First-principles data

- ordered Ge<sub>1.25</sub>Si<sub>1.75</sub>C (space group Pm, #6), -1% [001] uniaxial strain: GFN1-xTB (tight binding) (remark: doubtful: the gap is so narrow that the bands may be crossed or inverted) computed smallest direct gap 0.195 eV
- Lu<sub>2</sub>Co<sub>3</sub>NiSi<sub>4</sub> (space group C222, #21): LDA density of states within about 0.2 eV of the Fermi level 0.652 states/eV per atom
- SrTi<sub>3</sub>O<sub>7</sub> (space group P2<sub>1</sub>/m, #11), -1% [100] uniaxial strain: HSE computed smallest direct gap 4.355 eV
- Cu<sub>3</sub>As<sub>2</sub>O<sub>8</sub> (space group P-1, #2), -0.75% [100] uniaxial strain: GGA-PBEsol (remark: not the ground state) density of states within about 0.4 eV of the Fermi level 0.269 states/eV per atom, spin polarisation near the Fermi level 12.48 %, largest spin moment on one atom 0.535 μB, energy relative to the unstrained cell 0.178 meV/atom, uniaxial stress, positive in tension -0.575 GPa
- AuNiS2 (space group P63/mmc): GGA-PBEsol volume 16.7 Å³/atom
- Na<sub>5</sub>InF<sub>8</sub> (space group R-3m, #166), initial space group C2/m: HSE computed band gap 6.71 eV
- Cd2TaN3 (space group C2/m), +0.8% uniaxial strain along [100]: PET-OMAD-S (machine-learned potential) energy relative to the unstrained cell 0.523 meV/atom, uniaxial stress, positive in tension 1.692 GPa
- GeZnO<sub>2</sub> (space group P4mm, #99): LAK (remark: doubtful: it includes the strain energy of another functional's geometry) formation energy -1.21 eV/atom
- ordered Mg<sub>0.25</sub>Cd<sub>0.625</sub>Zn<sub>0.125</sub>O (space group P4mm, #99): rev-vdW-DF2 density of states within about 0.4 eV of the Fermi level 0.192 states/eV per atom
- AlB4N5 (space group I-4m2), -1.5% biaxial strain in the (100) plane: TASK hole mass (harmonic mean over directions) 0.916 m_e
- HoY<sub>2</sub>O<sub>4</sub>I (space group P4/mmm, #123), lattice parameters set to HoBi<sub>2</sub>O<sub>4</sub>I values: r²SCAN largest spin moment on one atom 3.891 μB
- NiAs-type NbS (space group P6<sub>3</sub>/mmc, #194): GGA-PBEsol elastic constant C13 147.1 GPa, elastic constant C33 382.1 GPa, elastic constant C44 189.9 GPa, Poisson's ratio (Hill average) 0.266, longitudinal speed of sound in a polycrystal 7.110 km/s, transverse speed of sound in a polycrystal 4.012 km/s
- OsTeSe (space group P2/m, #10): r²SCAN volume 21.1 Å³/atom
- TeAsI (space group P2<sub>1</sub>/m, #11), (100) in-plane biaxial strain of +1.2%: rev-vdW-DF2 hole mass (harmonic mean over directions) 0.488 m_e, energy relative to the unstrained cell 1.433 meV/atom, mean in-plane stress, positive in tension 0.589 GPa
- kagome FeGe: GGA-PBEsol magnetic moment 0.64 μB/atom [measured: FeGe (P213): net moment 0.5 μB/atom (on a bulk sample)]
- Cd3HgTe4 (space group Pm-3m): rMS-RPBEl formation energy -0.21 eV/atom